Cs2BrI (P4/mmm); DFT (PBEsol); static dielectric constant 8.0
Ge3SSeTe(11-20) surface (P3m1), film thickness 9.9 Å; DFT (r2SCAN); electron affinity 4.14 eV
manganese aluminate spinel, neutral vacant aluminum site, calculated in a cell of 28 atoms; DFT (PBE) (remark: doubtful); net spin moment of the cell 0.001 μB; largest spin moment on one atom 3.291 μB
ordered Sn0.25Ge0.75 (P3m1); DFT (PBEsol); lattice constant a 4.152 Å; lattice constant c 6.877 Å
titanium dioxide (Pnma); optB88-vdW (remark: doubtful: it includes the strain energy of another functional's geometry); formation energy -3.30 eV/atom; vs measured: TiO2 (phase not stated): formation enthalpy = -945.4 kJ/mol
carbon, nanosheet; revTPSS; work function 4.15 eV
ordered Sb2Se1.5Te1.5 (C2/m), nanosheet, thickness 1 layer; SCAN; electron affinity 4.52 eV
cristobalite-like boron phosphate, silicon-on-boron substitution, sublattice concentration 1/5; DFT (r2SCAN) (remark: doubtful); substitution energy 3.85 eV
ordered MoS1.5Se0.5 (P2_1/m); r2SCAN+rVV10; computed band gap 0.89 eV; vs measured: MoS1.5Se0.5 (alloy, P63/mmc): optical gap = 1.79 eV (1 layer, photoluminescence)
Al3PAs2 (P3m1), neutral vacant phosphorus site, calculated in a cell of 54 atoms; revPBE+D3 (remark: doubtful); net spin moment of the cell 0.500 μB; largest spin moment on one atom 0.030 μB
Sc3CuS3Te2 (P-62m); DFT (PBE) (remark: doubtful); mean electronic relative permittivity 6.435; long-wavelength refractive index (mean over directions) 2.537
SnBiSbTe4 (R3m), nanosheet, thickness 1 layer; PBE+rVV10L (remark: doubtful); electron affinity 4.30 eV
Si5C (I-4m2); GFN1-xTB (tight binding); density of states within about 0.4 eV of the Fermi level 0.123 states/eV per atom
marcasite iron ditelluride (Pnnm); SevenNet-0 (machine-learned potential); volume 21.3 Å³/atom; vs measured: volume = 21.44 Å³/atom (diffraction)
WMoS2Se2 (P3m1), neutral Mo vacancy, 24-atom cell; optB86b-vdW (remark: doubtful: the moment doesn't fit the electron count, so bands are partly filled on this k-mesh); net spin moment of the cell 0.915 μB; largest spin moment on one atom 0.137 μB
In3P2As (P3m1), neutral vacant arsenic site, supercell size: 24 atoms, reference: pure elements; DFT (r2SCAN) (remark: doubtful); formation energy 2.78 eV